GGA-PBEsol predicts that hexagonal Li3Cl2Br (P-6m2) has a mh* (harmonic average over directions) of 0.819 m_e. PET-OMat-S (machine-learned potential) predicts that trigonal ordered Cd0.5Zn0.5S (P3m1) (+2.4% biaxial strain in the (10-10) plane) has an E(ε) − E(0) of 8.164 meV per atom and a ⟨σ∥⟩ (tension positive) of 2.333 GPa. GGA-PBEsol predicts that 4H-germanium has a frequency of the lowest Γ-point optical mode (negative values denote imaginary frequencies) of 46.28 cm^-1. GGA-PBE gives InGaAl2O6 (Cm) (+1.5% biaxial strain in the (100) plane) an E(ε) − E(0) of 3.749 meV per atom and a ⟨σ∥⟩ (tension positive) of 3.691 GPa. PBE0@PBE gives monoclinic Ge2Sb2S2Te3 (Cm) (at 4 GPa) (remark: doubtful: the step to a band edge, which was taken from another method's bands, may not hold here) a calculated VBM–CBM gap of 0.9 eV. r²SCAN gives lithium niobate-type magnesium titanate an enthalpy of formation of -3.2 eV/atom. Experiment gives MgTiO3 (R-3) a formation enthalpy of -1572.6 kJ/mol, or -3.2597 eV/atom (298.15 K, solution calorimetry). rev-vdW-DF2 gives rhombohedral PdSO (R3m) a mean atomic volume of 16 Å³ per atom. PW91 predicts that ZrO2 (P42/nmc) (remark: doubtful: it includes the strain energy of another functional's geometry) has an enthalpy of formation of -3.5 eV/atom. Experiment gives ZrO2 (phase not stated) a formation enthalpy of -1100.6 kJ/mol (298 K). GGA-PBEsol gives SiO2 (Ama2) (-2% biaxial strain in the (100) plane) an ε(0) of 4. As measured, unstrained SiO2 (amorphous, quartz glass) has a static permittivity of 3.8. LAK predicts that cubic gold sulfide (Au8S) (F-43m) (at 6 GPa) has a density of states within about 0.2 eV of the Fermi energy of 0.102 states/eV per atom. GGA-PBEsol predicts that AgIn3 (I4/mmm) has a density of states within about 0.2 eV of the Fermi energy of 0.427 states/eV per atom and an average vF of 12.53 10⁵ m/s. GGA-PBEsol predicts that monoclinic Ni-Au-Sn compound Ni3Au3Sn2 (Pm) (-0.5% biaxial strain in the (001) plane) has a distance from Sn to its farthest first-shell neighbor of 3.113 Å and a strain along the (001) plane normal of 0.851 %. rSCAN gives tetragonal yttrium aluminum nitride (YAlN2) (P4/mmm) a calculated Eg (direct) of 0.973 eV. WC predicts that rhombohedral ordered In0.5GaAl0.5S3 (R3) has a mh* (harmonic average over directions) of 0.599 m_e. GGA-PBE predicts that rhombohedral ordered Sn0.1Ge0.7Si0.2 (R3m) has a mean atomic volume of 24 Å³ per atom. PET-MAD-S 1.6 (machine-learned potential) predicts that tetragonal lead zirconate (P4mm) (-2.25% biaxial strain in the (001) plane) has an E(ε) − E(0) of 10.41 meV per atom and a ⟨σ∥⟩ (tension positive) of -4.860 GPa. GGA-PBEsol predicts that tetragonal Fe-Pt-Ni compound Fe5Pt2Ni3 (P4/mmm) (-1% biaxial strain in the (001) plane) has a strain along the (001) plane normal of 1.092 %. GGA-PBEsol predicts that 4H-SiC (P63mc) (+1.6% biaxial strain in the (0001) plane) has an E(ε) − E(0) of 9.255 meV per atom and a ⟨σ∥⟩ (tension positive) of 8.973 GPa. PET-OMat-S (machine-learned potential) gives monoclinic Al2In4P3Sb3 (Cm) (-1.5% biaxial strain in the (001) plane) an E(ε) − E(0) of 4.274 meV per atom and a ⟨σ∥⟩ (tension positive) of -1.576 GPa. EAM (force field) predicts that hcp silver (-1.5% biaxial strain in the (11-20) plane) has a mean atomic volume of 17 Å³ per atom. Experiment gives unstrained Ag (P63/mmc) a volume of 17.81 Å³/atom (diffraction). DFT-LDA predicts that orthorhombic yttrium scandium nitride (YSc2N3) (Cmcm) (-0.75% uniaxial strain along [010]) has a mh* (harmonic average over directions) of 0.341 m_e. HSE06@PBE gives monoclinic KSbSe2 (P2/c) a calculated VBM–CBM gap of 1.8 eV. GGA-PBEsol gives Pd3Fe (Pm-3m) (on the lattice of Ni3Fe) a density of states within about 0.2 eV of the Fermi energy of 0.984 states/eV per atom, an average vF of 3.073 10⁵ m/s, a spin polarization ratio near the Fermi energy of -51.87 %, a Voigt–Reuss–Hill shear modulus of 203.2 GPa, a Young's modulus (Voigt–Reuss–Hill average) of 554.5 GPa and a c11 of 827.3 GPa. GGA-PBE predicts that rhombohedral Fe-Ag compound FeAg (R-3m) (-0.8% biaxial strain in the (10-10) plane) has a mean atomic volume of 15 Å³ per atom. r²SCAN gives a sheet of Ga2TeSe (remark: doubtful) an electron affinity (EA) of 4.1 eV. GGA-PBEsol predicts that tetragonal strontium ruthenium niobium oxide (Sr2RuNbO6) (I4/m) (+1.6% biaxial strain in the (001) plane, other dimensions held) has a calculated VBM–CBM gap of 0.0 eV. GGA-PBE predicts that hexagonal ordered Sc0.25Ga0.75N (P-6m2) (at 6 GPa) has a unit-cell parameter a of 3.450 Å, a c lattice constant of 8.952 Å, a D_calc of 5.583 g/cm^3, a nearest-neighbor distance averaged over all atoms of 1.992 Å, a shortest N nearest-neighbour distance of 1.992 Å and a distance from N to its farthest first-shell neighbor of 2.288 Å. LDA (VWN) predicts that EuLi2Ag3 (Cmmm) has a magnetization M of 1.2 μB per atom. GGA-PBE predicts that hexagonal La-Os-Co compound La2OsCo3 (P6_3/mmc) has a magnetization M of 0.0 μB per atom. DFT-LDA gives tetragonal lanthanum cobalt gold silicide (La2Co3AuSi4) (P-4m2) a D_calc of 7.909 g/cm^3, a nearest-neighbor distance averaged over all atoms of 2.498 Å, a unit-cell parameter a of 4.013 Å, a c lattice constant of 9.962 Å and an average nearest-neighbor distance at the 4-coordinate Co site of 2.324 Å. GGA-PBE gives a freestanding sheet of tin tungsten sulfide (SnWS4) a nearest-neighbor distance averaged over all atoms of 2.454 Å, a separation of the outermost nuclei along the surface normal of 3.140 Å, a unit-cell parameter a of 3.361 Å, a lattice constant b of 6.396 Å and an average nearest-neighbor distance at the 6-coordinate W site of 2.426 Å. r²SCAN gives NbWCo6 (P-6m2) (spins alternating (0001) planes) a calculated VBM–CBM gap of 0.0 eV.